the niobium aluminum carbide Nb4AlC3 in #194 was studied in AM05, where its lattice constant a equals 3.114 Å and its lattice constant c equals 24.145 Å. As measured, it has a = 3.123, c = 24.109 Å (413 MAX phase).

the bismuth titanium oxide Bi12TiO20 in #197 was studied in PBE0, where its calculated band gap equals 4.3 eV. In experiments on it, the band gap is 3.1 eV (optical absorption edge).